At the HSE06+D3 level, Cs3LiAg2TeS2 (P21/m) shows a volume per atom of 27.6 Å^3/atom.
According to r²SCAN, BaZn2N2 (Pnma) has a magnetic moment of 0.00 μB/atom.
According to r²SCAN, the (10-10) surface of ScAg3Hg2 (P-62m) has a specific surface energy of 0.99 J/m^2.
According to r²SCAN, LaPO4 (P21/c) has a magnetic moment of 0.00 μB/atom.
According to r²SCAN, the (12-32) rhombohedral ReW3Hf2 surface (#166) has an E_vac − EF of 3.99 eV.
According to r²SCAN, the (100) orthorhombic Sn2Sr5P6 surface (#55) (remark: may be polar) has a specific surface energy of 0.70 J/m^2.
At the r²SCAN level, the (103) surface of SmNi2As2 (I4/mmm) (no spin) shows an E_vac − EF of 4.00 eV.
At the r²SCAN+U, at the ground state's structure level, Gd8Lu4Al17Si3O45N3 (P1) shows a predicted Ce³⁺ 5d level position below the host CBM of 0.35 eV.
At the HSE06+D3 level, rhombohedral GaBiO3 (#148) shows a calculated band gap of 4.19 eV.
Measurements on MoCuO4 (P-1) find a formation enthalpy of -225 kcal/mol (298 K). At the r²SCAN+U+rVV10 level, orthorhombic MoCuO4 (#74) shows an enthalpy of formation of -1.45 eV per atom.
At the r²SCAN+rVV10 level, interstitial H in Nb18Sb11Te31 (P3m1) shows an interstitial hydrogen binding energy of -1.10 eV, a relaxation volume Ω_rel of an interstitial hydrogen atom of 3.9 Å³ and a net cell magnetic moment change ΔM for one added H atom of 0.00 Bohr magnetons.
At the r²SCAN level, the (010) surface of Hf3NiPt2 (Cmcm) (no spin) shows a specific surface energy of 1.80 J/m^2.
According to r²SCAN+rVV10, tetragonal BiPbLa2 (#141) has an enthalpy of formation of -1.04 eV per atom.
As measured, SnSe (Fm-3m) has a volume of 27.27 Å³/atom (diffraction). According to r²SCAN+rVV10, β-SnSe has a volume per atom of 26.6 Å^3/atom.
At the HSE06 level, orthorhombic AlGd2Li2NaSi2O8F4 (#73) shows a volume per atom of 11.0 Å^3/atom.
At the r²SCAN+rVV10 level, hexagonal Sr2CN2F2 (#194) shows a calculated band gap of 4.02 eV.
In the lab, USi3 (Pm-3m) shows a volume of 16.44 Å³/atom (diffraction). At the GGA-PBEsol level, cubic USi3 (#221) shows a volume per atom of 15.8 Å^3/atom.
At the r²SCAN+DMFT at 600 K with a fixed double counting level, cubic Laves phase Co2Hf (double counting: fixed, kelvin: 600) shows a magnetic-ion contribution to the states at the poorer edge of the DMFT gap (0 if there is no gap or a wide band sets it) of 0.00 %.
At the r²SCAN level, monoclinic GaRu2Dy2Si3 (#11) shows a bulk modulus K of 133 GPa.
At the r²SCAN level, K2Hf2O5 (C2/m) shows a surface energy weighted by Wulff facet area fractions of 0.61 J/m^2, an area fraction of the dominant facet family in the Wulff shape of 34 %, a flatness of the minimum-surface-energy crystal shape of 1.66, an elongation of the Wulff shape of 1.13, a Wulff shape sphericity Ψ of 0.87 and a 5 nm particle formation energy of -2.924 eV per atom.
According to r²SCAN, tetragonal AlGa4ZnIr6 (#99) has a shear modulus of elasticity of 100 GPa and a Young's modulus E of 265 GPa.
According to r²SCAN+rVV10, tetragonal Ir4Sr5As4Br2F4 (#129) has a volume per atom of 19.5 Å^3/atom.
According to r²SCAN, orthorhombic In2NiPr (#63) (remark: 4f moments left out) has a magnetic moment of 0.00 μB/atom.
According to HSEsol, monoclinic ZrGaLaSrO6 (#4) has a volume per atom of 12.4 Å^3/atom.
At the r²SCAN+rVV10 level, the (10-17) rhombohedral SrBaO2 surface (#166) shows a specific surface energy of 0.82 J/m^2.
According to r²SCAN+rVV10, a neutral tellurium vacancy in trigonal Cd3MgCa8As4Te6 (#156) (Te-rich limit) has a defect formation energy of 4.49 eV.
According to RPBE, the (110) surface of Li2RhBi (F-43m) has a DFT (RPBE) adsorption energy for H* of -0.37 eV, an E_ads of OH (RPBE) of -1.16 eV and a RPBE ΔΔE_ads (H − OH) of 0.79 eV.
According to r²SCAN, monoclinic Bi2Ba8O11 (#8) has a magnetic moment of 0.00 μB/atom.
According to r²SCAN, interstitial N in Ca3Ga (Pnma) has a net cell magnetic moment change ΔM for one added N atom of -2.82 Bohr magnetons.
According to r²SCAN+rVV10, trigonal In2TeO6 (#150) has a magnetic moment of 0.00 μB/atom.
According to r²SCAN, triclinic Nb12Sn7O44 (#2) has a bulk modulus K of 137 GPa.
According to r²SCAN, Zr2Mo3C5 (P-6m2) has a volume per atom of 11.2 Å^3/atom.